First-principles data

Task: estimate the GFN1-xTB (tight binding) result for B20 CoSi (P213, No. 198) (biaxially strained by +1% in the (001) plane).
Answer: volume 12 Å³/atom

Task: estimate the SevenNet-0 (machine-learned potential) result for AuYNa2Cl6 (Fm-3m, No. 225).
Answer: volume 30 Å³/atom

Task: estimate the PBE+D3(BJ) result for Zn2Ge2Se3Te3 (Cm, No. 8).
Answer: volume 26 Å³/atom

Task: estimate the EAM (force field) result for Al6CuNi (P-6m2, No. 187).
Answer: volume 17 Å³/atom

Q: What does PET-OMat-S (machine-learned potential) give for MoWGeSi3 (Amm2, No. 38) (biaxially strained by +1% in the (100) plane)?
A: The volume is 14 Å³/atom.

Task: estimate the MACE-MPA-0+D3(BJ) (machine-learned potential) result for Hf5SiN8 (R-3m, No. 166) (under an applied pressure of 10 GPa).
Answer: volume 12 Å³/atom

Measurements on unstrained VNaO3 (Cc) find a volume of 13.74 Å³/atom (diffraction).
Q: What does DFT (PBEsol) give for alpha-VNaO3 (biaxially strained by -0.5% in the (100) plane)?
A: The volume is 14 Å³/atom.

Q: What does r2SCAN meta-GGA give for Al2InGa3N3P3 (P31m)?
A: The volume is 16 Å³/atom.

When unstrained BN (F-43m) is measured, the volume is 5.91 Å³/atom (diffraction).
Q: What does DFT (PBEsol) give for w-BN (P63mc) (+2% uniaxial strain along [1-100])?
A: The volume is 6 Å³/atom.

Q: What does DFT (PBEsol) give for AlGa2BN4 (P3m1, No. 156)?
A: The volume is 10 Å³/atom.

Task: estimate the r2SCAN meta-GGA result for NbTaP2 (Imm2, No. 44) (biaxially strained by +1.2% in the (010) plane).
Answer: volume 16 Å³/atom

Task: estimate the DFT (PBE) result for TaNbAsP (Imm2) (+1% uniaxial strain along [100]).
Answer: volume 17 Å³/atom

In the lab, unstrained TiS2 (P-3m1) shows a volume of 19.14 Å³/atom (diffraction).
Q: What does DFT-LDA give for TiS2 (P-3m1, No. 164) (biaxially strained by +0.5% in the (0001) plane)?
A: The volume is 18 Å³/atom.

Q: What does PET-MAD-S 1.6 (machine-learned potential) give for AlGaSb2 (R3m, No. 160)?
A: The volume is 29 Å³/atom.

Q: What does DFT (PBE) give for Al3Cr (Pm-3m, No. 221)?
A: The volume is 15 Å³/atom.

Q: What does PET-MAD-S 1.6 (machine-learned potential) give for AgTi3S3 (P63/mmc, No. 194)?
A: The volume is 20 Å³/atom.

Task: estimate the r2SCAN+rVV10 result for YTeCl (P63mc, No. 186).
Answer: volume 31 Å³/atom

Q: What does DFT (PBEsol) give for AlTi2LaO6 (Pmn21, No. 31)?
A: The volume is 11 Å³/atom.

Q: What does MACE-MPA-0+D3(BJ) (machine-learned potential) give for Ba2CaTi3O9 (Amm2) (+0.75% biaxial strain in the (001) plane)?
A: The volume is 13 Å³/atom.

Measurements on VO2 (P42/mnm) find a volume of 9.77 Å³/atom (diffraction).
Q: What does DFT (PBE) give for rutile VO2 (P42/mnm, No. 136) (↑↓↑↓ spin stacking of (001) planes)?
A: The volume is 10 Å³/atom.

Q: What does r2SCAN meta-GGA give for Pb2ZrNbO6 (P4/mmm) (started as P4/mmm)?
A: The volume is 14 Å³/atom.

In experiments on CuO2 (Fmmm), the volume is 18.93 Å³/atom (diffraction).
Task: estimate the DFT (PBE) result for CuO2 (Fd-3m, No. 227).
Answer: volume 12 Å³/atom

Task: estimate the DFT (PBEsol) result for GeSi5N8 (Pm, No. 6) (biaxially strained by +0.8% in the (001) plane).
Answer: volume 11 Å³/atom

As measured, RuMnAs (P-62m) at ambient pressure has a volume of 14.76 Å³/atom (diffraction).
Q: What does PET-OMat-S (machine-learned potential) give for RuMnAs (P-62m, No. 189) (under an applied pressure of 6 GPa)?
A: The volume is 14 Å³/atom.

Measurements on unstrained ZnGeN2 (Pna21) find a volume of 11.40 Å³/atom (diffraction).
Task: estimate the SevenNet-0 (machine-learned potential) result for orthorhombic ZnGeN2 (biaxially strained by +1.2% in the (010) plane).
Answer: volume 12 Å³/atom

In experiments on FeBO3 (R-3c), the volume is 8.95 Å³/atom (diffraction).
Task: estimate the MACE-MPA-0 (machine-learned potential) result for calcite-type FeBO3 (remark: not the ground state).
Answer: volume 9 Å³/atom

Task: estimate the RPBE result for GaAlAs2 (P3m1, No. 156).
Answer: volume 24 Å³/atom

Task: estimate the DFT (PBEsol) result for GaSc4N5 (I4/m).
Answer: volume 11 Å³/atom

Task: estimate the PET-OMat-S (machine-learned potential) result for ZrTiO4 (P21/m) (at 10 GPa).
Answer: volume 10 Å³/atom

When SiC (24-layer polytype, R3m) at ambient pressure is measured, the volume is 10.37 Å³/atom (diffraction).
Task: estimate the GFN1-xTB (tight binding) result for 24R-SiC (under an applied pressure of 8 GPa).
Answer: volume 11 Å³/atom

When unstrained PbZrO3 (Pbam) is measured, the volume is 14.25 Å³/atom (300 K, diffraction).
Task: estimate the MACE-MPA-0 (machine-learned potential) result for PbZrO3 (P4mm) (-0.75% biaxial strain in the (001) plane).
Answer: volume 15 Å³/atom

Q: What does DFT (PBE) give for Ta2CS (R-3m, No. 166)?
A: The volume is 14 Å³/atom.